KAu₃Po₂ in #164 by HSE06 → calculated minimum direct energy gap 1.67 eV
GdPt in #141 by r²SCAN → site magnetic moment (max.) 7.13 Bohr magnetons, μ_0M_s 1.91 T, abs((N_↑ − N_↓)/(N_↑ + N_↓)) at EF 31 %, lowest energy among non-FM spin configurations, referenced to FM 18 meV per magnetic atom [observed: GdPt (Pnma): net moment = 3.35 μB/atom (at 4.2 K, from the spontaneous magnetisation)]
TlAuSe3 in C2/c by r2SCAN+rVV10 → first-step O₂ uptake by mass 1.9 %
Lu(CN₂)F in #47 by r²SCAN → heat of formation -1.80 eV atom⁻¹
TiAl₂ in #191 by r²SCAN → modulus of elasticity in shear 59 GPa, E-modulus 151 GPa
FeTiO₃ in #2 by r2SCAN+U → site magnetic moment (max.) 3.39 Bohr magnetons, μ_0M_s 0.00 T, lowest energy among non-FM spin configurations, referenced to FM -11 meV per magnetic atom [observed: FeTiO3 (ilmenite, R-3): ordered moment = 4 μB (for Fe)]
Y₃CoGe₇ in #38 by r²SCAN → heat of formation -0.56 eV atom⁻¹
Sr2FeIrO6 in C2/m by r²SCAN (remark: the magnetic order is undecided) → net spin moment 0.50 Bohr magnetons per atom
BaTc₄Sb₁₂ in #204 by r²SCAN → heat of formation -0.17 eV atom⁻¹
MnTe in #62 by r2SCAN+rVV10 → lowest energy among non-FM spin configurations, referenced to FM -196 meV per magnetic atom
V₃Tc₂F₁₄ in #2 by r2SCAN+U → net spin moment 0.16 Bohr magnetons per atom
Li3MgBi2 in I-42d by r²SCAN → volume per atom 25.2 Å³/atom
Sr₂CaIrO₆ in #14 by r²SCAN → heat of formation -2.37 eV atom⁻¹
Co₃CuBe₂Si₂ in #115 by r²SCAN → net spin moment 0.24 Bohr magnetons per atom
K₂AuSb in #63 by r²SCAN → volume per atom 33.9 Å³/atom
Ba2BiTaO6 in R-3 by HSE06 → calculated minimum direct energy gap 3.65 eV [observed: Ba2BiTaO6 (R-3): band gap = 3.2 eV (film, 40 nm, optical absorption)]
Tl2SnTeBr2 in P3m1 by r²SCAN → crystal density 6.28 g/cm³, atomization energy per atom 2.76 eV atom⁻¹
NaMnSi₂O₆ pyroxene by r²SCAN → crystal density 3.60 g/cm³, energy above the convex hull of competing phases -14 meV/atom, atomization energy per atom 5.74 eV atom⁻¹ [observed: density = 3.61 g/cm³ (namansilite (pyroxene))]
L10 Ni₂FeGa in #139 by GGA-PBE → heat of formation -0.22 eV atom⁻¹
Cr₂RuGe in #216 by r²SCAN → net spin moment 0.01 Bohr magnetons per atom
NiFeReO₆ in #102 by r2SCAN+U → calculated E_gap 1.41 eV
Na₃SbS₄ in #121 by HSE06 → volume per atom 28.9 Å³/atom [observed: Na3SbS4 (P-421c): volume = 23.39 Å³/atom (diffraction)]
SrMgCdP₂ in #156 by r2SCANh → calculated minimum direct energy gap 2.08 eV, crystal density 4.05 g/cm³
Nd₂Hf₂O₇ in #227 by r²SCAN (remark: 4f moments left out) → net spin moment 0.00 Bohr magnetons per atom